{"formula": "FeGa3", "sg": "P42/mnm", "measured": "formation enthalpy -99.2 kJ/mol (powder, 298 K, direct synthesis calorimetry)", "xc": "SCAN", "remark": "doubtful: it includes the strain energy of another functional's geometry", "formation enthalpy [eV per atom]": -0.2}
{"formula": "Ni1 Rh2 S4", "sg": "Fd3̄m", "xc": "MS-PBEl", "formation enthalpy [eV per atom]": -0.4}
{"formula": "Al1 Cu1 Ir1 Nb1", "sg": "P4₂/mmc", "xc": "OFR2", "formation enthalpy [eV per atom]": -0.4}
{"formula": "La3LuSc2O9", "sg": "P3m1", "xc": "r2SCAN", "formation enthalpy [eV per atom]": -3.7}
{"formula": "Sr4Ag3Sn", "sg": "Pmm2", "xc": "HSE06", "remark": "doubtful: it includes the strain energy of another functional's geometry", "formation enthalpy [eV per atom]": -0.3}
{"formula": "WV2S4Se2", "sg": "P3m1", "xc": "LDA", "remark": "doubtful: it includes the strain energy of another functional's geometry", "formation enthalpy [eV per atom]": -0.9}
{"formula": "Ni2 Pd5 Sb1", "sg": "I4/mmm", "xc": "OFR2", "remark": "doubtful: it includes the strain energy of another functional's geometry", "formation enthalpy [eV per atom]": -0.2}
{"formula": "Ru3 V1", "sg": "Pm3̄m", "xc": "r2SCAN+SOC", "formation enthalpy [eV per atom]": -0.1}
{"formula": "Cs1 La1 O6 Rb1 Ru1", "sg": "F4̄3m", "xc": "SCAN+rVV10", "formation enthalpy [eV per atom]": -2.0}
{"formula": "Mg1 Sc3 Se1", "sg": "Cmmm", "xc": "MACE-MPA-0 (machine-learned potential)", "formation enthalpy [eV per atom]": -0.5}
{"formula": "Cu1 Se1 Tl1", "sg": "P6₃/mmc", "measured": "Cu1 Se1 Tl1 (P4/nmm): formation enthalpy -80.5 kJ/mol, or -0.278 eV/atom (298 K, EMF)", "xc": "PBEsol", "formation enthalpy [eV per atom]": -0.2}
{"formula": "LaMn2", "sg": "Fd-3m", "xc": "r2SCAN+rVV10", "remark": "not the ground state", "formation enthalpy [eV per atom]": 0.1}
{"formula": "As3 Be4 K1", "sg": "P4/mmm", "xc": "r2SCAN+SOC", "remark": "doubtful: it includes the strain energy of another functional's geometry", "formation enthalpy [eV per atom]": -0.4}
{"formula": "Al1 Os3", "sg": "Fm3̄m", "xc": "RPA@PBEsol", "remark": "doubtful: it includes the strain energy of another functional's geometry", "formation enthalpy [eV per atom]": 0.3}
{"formula": "Ga1 Li1 Se4 Sn1", "sg": "Aem2", "xc": "vdW-DF-cx", "remark": "doubtful: it includes the strain energy of another functional's geometry", "formation enthalpy [eV per atom]": -0.6}
{"formula": "In1 N2 Sc1", "sg": "P3̄m1", "xc": "PET-OMat-S (machine-learned potential)", "formation enthalpy [eV per atom]": -0.8}